Crystal	Space group	System	Theory	Remark	Result	experiment
tetragonal Cu2SrO2	I41/amd, No. 141	ε_biax = -2% in the (110) plane	r2SCAN	-	a 5.483 Å; lattice parameter c 9.646 Å; density 5.657 g/cm^3; average distance from each atom to its closest neighbor 1.945 Å; shortest center-to-vertex distance in the O coordination polyhedron 1.830 Å; longest O–X distance (X = first-shell neighbor) 1.830 Å	unstrained Cu2SrO2 (I41/amd): a = 5.469, c = 9.826 Å (powder), density 5.54 g/cm³ (single crystal, X-ray density, X-ray diffraction)
orthorhombic NiPdCoFe	Pmmm, No. 47	-	PBEsol	-	a 3.567 Å; lattice parameter b 3.587 Å; lattice parameter c 3.691 Å; density 9.842 g/cm^3; average distance from each atom to its closest neighbor 2.529 Å; shortest center-to-vertex distance in the Pd coordination polyhedron 2.529 Å	-
rhombohedral Pt3CaSrO8	R3m, No. 160	uniaxial strain ε = -1.6% along [11-20]	PBE	-	a 6.353 Å; lattice parameter c 15.87 Å; density 7.638 g/cm^3; average distance from each atom to its closest neighbor 2.091 Å; shortest center-to-vertex distance in the Sr coordination polyhedron 2.387 Å; longest Sr–X distance (X = first-shell neighbor) 2.542 Å	-
Bi2RuFeO6	R3	-	PBE	-	a 5.660 Å; lattice parameter c 13.87 Å; density 8.685 g/cm^3; average distance from each atom to its closest neighbor 2.087 Å	-
tetragonal SnMg2SiN4	I-4, No. 82	-	PBEsol	-	a 4.711 Å; lattice parameter c 8.798 Å; density 4.277 g/cm^3; average distance from each atom to its closest neighbor 1.885 Å	-
rhombohedral ordered Sn0.5Ge0.5Se	R-3m, No. 166	-	PBEsol	-	a 4.060 Å; lattice parameter c 20.00 Å; density 6.095 g/cm^3; average distance from each atom to its closest neighbor 2.842 Å	-
InBiS2	P-6m2	-	PBEsol	-	a 3.814 Å; lattice parameter c 8.788 Å; density 5.817 g/cm^3; average distance from each atom to its closest neighbor 2.697 Å	-
double perovskite RuLa2LiO6	-	uniaxial strain ε = +0.75% along [010]	PBE	not the ground state	a 5.550 Å; lattice parameter b 5.823 Å; lattice parameter c 9.598 Å; density 6.309 g/cm^3; average distance from each atom to its closest neighbor 2.072 Å; shortest center-to-vertex distance in the Ru coordination polyhedron 1.968 Å	RuLa2LiO6 (P21/c): a = 5.553, b = 5.601 Å (295 K, powder X-ray diffraction, on the paper's own axes)